DFT results

Within r2SCAN+D3(BJ), a trigonal Zn$_{2}$SSe(11-20) slab in No. 156 (7.8 Å thick film) is found to have a CBM depth below vacuum of 3.29 eV.
an α-lithium gallate(11-20) slab in No. 166 (5.8 Å thick film) was studied in HSE06@PBE, where its CBM depth below vacuum equals 3.14 eV.
In experiments on InSe (layered, R3m), the electron affinity is 4.45 eV (few layers). Within PBE+D3, a freestanding sheet of rhombohedral indium monoselenide in No. 160 (number of layers: 1) is found to have a CBM depth below vacuum of 4.33 eV.
A freestanding sheet of orthorhombic Ge$_{2}$SSe in No. 26 (number of layers: 1) was studied in rev-vdW-DF2, where its CBM depth below vacuum equals 3.43 eV.
Within GGA-PBE, a rhombohedral SnZnSeTe(11-20) slab in No. 160 (10.2 Å thick film) is found to have a CBM depth below vacuum of 3.74 eV.
Within r²SCAN, an orthorhombic Al$_{2}$PAs(1 1 0) slab in No. 31 (6.8 Å thick film) is found to have a CBM depth below vacuum of 3.76 eV.
Within GGA-PBEsol, the (11-20) surface of HgMg3S2Te2 in P3m1 (4.3 Å film) is found to have a CBM depth below vacuum of 3.28 eV.
Within r2SCAN+rVV10, the (11-20) surface of GaAlN2 in R3m (9.4 Å film) is found to have a CBM depth below vacuum of 3.49 eV.
Within r²SCAN, an antifluorite magnesium plumbide(1 1 1) slab (12.0 Å thick film) is found to have a CBM depth below vacuum of 3.16 eV.
The (010) surface of GaTaO4 in Pmc21 (10.0 Å film) was studied in GGA-PBE, where its CBM depth below vacuum equals 4.65 eV.
a rhombohedral GeSiCSn(11-20) slab in No. 160 (3.7 Å thick film) was studied in GGA-PBE, where its CBM depth below vacuum equals 4.04 eV.
A freestanding sheet of MoSSe was studied in GGA-PBEsol, where its CBM depth below vacuum equals 3.99 eV.
Within LDA, a rhombohedral Cd$_{2}$SSe(11-20) slab in No. 166 (7.9 Å thick film) is found to have a CBM depth below vacuum of 5.35 eV.
A freestanding sheet of hexagonal boron phosphide in No. 194 (number of layers: 1) was studied in r²SCAN, where its CBM depth below vacuum equals 4.18 eV.
Within r2SCAN0, a sheet of WMoO6 in Pmn21 (1 layer) (remark: doubtful) is found to have a CBM depth below vacuum of 6.54 eV.
Experiment gives InAs (F-43m) an electron affinity of 4.9 eV. Within HSE06+D3(BJ), a wurtzite indium arsenide(10-10) slab in No. 186 (11.2 Å thick film) is found to have a CBM depth below vacuum of 4.02 eV.
a 2H-silicon carbide(10-10) slab (5.3 Å layer with hydrogen surface passivation) was studied in LDA, where its CBM depth below vacuum equals 1.90 eV.
Within GGA-PBEsol, a 2D sheet of GeBiSbTe3Se is found to have a CBM depth below vacuum of 4.43 eV.
Measurements on the (110) surface of AlSb (F-43m) find an electron affinity of 3.65 eV (single crystal, (110) face, photoelectric threshold minus gap). Within RPBE, an aluminum antimonide(1 1 0) slab (8.8 Å thick film) is found to have a CBM depth below vacuum of 3.95 eV.
Within HSE06@PBE, a trigonal CdMgSSe(11-20) slab in No. 156 (4.2 Å thick film) is found to have a CBM depth below vacuum of 3.31 eV.
Within LDA, a freestanding sheet of trigonal InGaSeTe in No. 156 (3-layer-thick film) is found to have a CBM depth below vacuum of 4.83 eV.
Within GGA-PBEsol, the (110) surface of InBi in F-43m (11.8 Å film) is found to have a CBM depth below vacuum of 4.10 eV.
a trigonal MgCdAsCl(11-20) slab in No. 156 (6.6 Å thick film) was studied in r²SCAN, where its CBM depth below vacuum equals 4.25 eV.
Within GGA-PBE, an orthorhombic zinc germanium nitride(1 0 0) slab in No. 33 (5.4 Å thick film) is found to have a CBM depth below vacuum of 3.72 eV.